First-principles data

Task: estimate the HSE06@PBE result for strontiofluorite (SrF2).
Answer: computed widest gap near the Fermi level 9.136 eV and computed gap between filled and empty levels 9.136 eV

Q: What does hybrid DFT (HSE06) give for a Sb-on-Cd substitution in defect chalcopyrite CdAl2Te4 [I-4] (site fraction 1/5)?
A: The computed widest gap near the Fermi level is 0.873 eV, the computed gap between filled and empty levels is 0.753 eV, the net spin moment of the cell is 1 μB and the largest spin moment on one atom is 0.217 μB.

Q: What does DFT (PBEsol) give for orthorhombic Sc3AlN4 [Pmmm] (+0.75% biaxial strain in the (100) plane ({110} of the parent cubic lattice))?
A: The computed widest gap near the Fermi level is 0.219 eV and the computed gap between filled and empty levels is 0.219 eV.

Q: What does HSE06@PBE give for rhombohedral GeSb2Te4 [R3m]?
A: The computed widest gap near the Fermi level is 0.406 eV and the computed gap between filled and empty levels is 0.406 eV.

Q: What does DFT (r2SCAN) give for a Sb-on-Pb substitution in tetragonal Pb2HfTiO6 [I4mm] (site fraction 1/8) (remark: doubtful: the moment doesn't fit the electron count, so bands are partly filled on this k-mesh)?
A: The computed widest gap near the Fermi level is 2.721 eV and the computed gap between filled and empty levels is 0.000 eV.

Q: What does DFT (PBEsol) give for GaP?
A: The computed widest gap near the Fermi level is 1.544 eV and the computed gap between filled and empty levels is 1.544 eV.
As measured, GaP (F-43m) has a band gap of 2.26 eV (300 K).

Task: estimate the DFT (LDA) result for a neutral missing Al atom (site 3 of 6) in monoclinic InAl6P7 [Cm] (calculated in a cell of 42 atoms) (remark: doubtful).
Answer: computed widest gap near the Fermi level 0.914 eV

Task: estimate the RPBE result for a C-on-N substitution (next to 3 Si) in hexagonal Ge3Si3N8 [P-6] (12.5% C substitution).
Answer: computed widest gap near the Fermi level 1.540 eV and computed gap between filled and empty levels 0.000 eV

Task: estimate the revPBE result for a Sb-on-Hf substitution in CdI2-type HfS2 (1-in-9 doping, with +3% equibiaxial strain parallel to (0001)) (remark: doubtful: the moment doesn't fit the electron count, so bands are partly filled on this k-mesh).
Answer: computed widest gap near the Fermi level 1.077 eV and computed gap between filled and empty levels 0.000 eV
When undoped HfS2 (P-3m1) is measured, the band gap is 1.9 eV.

Q: What does HSE06+D4 give for a neutral missing O atom (next to 2 Ag and 2 Li) in tetragonal LiAgO [P-42m] (calculated in a cell of 24 atoms)?
A: The computed widest gap near the Fermi level is 2.006 eV and the computed gap between filled and empty levels is 2.006 eV.

Q: What does DFT (PBE) give for neutral Ga on the As site (site 1 of 5) in monoclinic Ga4AlAs5 [Cm] (calculated in a cell of 30 atoms)?
A: The computed widest gap near the Fermi level is 0.648 eV and the computed gap between filled and empty levels is 0.000 eV.
As measured, Al0.2Ga0.8As (alloy, F-43m) has a band gap of 1.76 eV (film, low temperature, -400 mV bias, photocurrent onset).

Q: What does DFT (r2SCAN) give for a neutral missing Cd atom in trigonal CdHgTe2 [P3m1] (calculated in a cell of 36 atoms)?
A: The computed widest gap near the Fermi level is 0.332 eV and the computed gap between filled and empty levels is 0.000 eV.

Q: What does HSE06@PBE give for a neutral missing O atom (site 3 of 4) in rhombohedral CdZn5O6 [R3] (calculated in a cell of 24 atoms)?
A: The computed widest gap near the Fermi level is 1.925 eV and the computed gap between filled and empty levels is 1.925 eV.

Q: What does hybrid DFT (HSE06) give for a Bi-on-Pb substitution (4-fold site) in monoclinic Pb3ZrTi2O9 [Pm] (site fraction 1/6)?
A: The computed widest gap near the Fermi level is 3.021 eV and the computed gap between filled and empty levels is 0.000 eV.

Q: What does DFT (PBE) give for a Sb-on-Ge substitution (4-fold site) in monoclinic SnGe4SiN8 [C2/m] (site fraction 1/8)?
A: The computed widest gap near the Fermi level is 0.504 eV and the computed gap between filled and empty levels is 0.000 eV.

Q: What does TASK give for hexagonal MoSeTe [P-6m2]?
A: The computed widest gap near the Fermi level is 0.564 eV and the computed gap between filled and empty levels is 0.564 eV.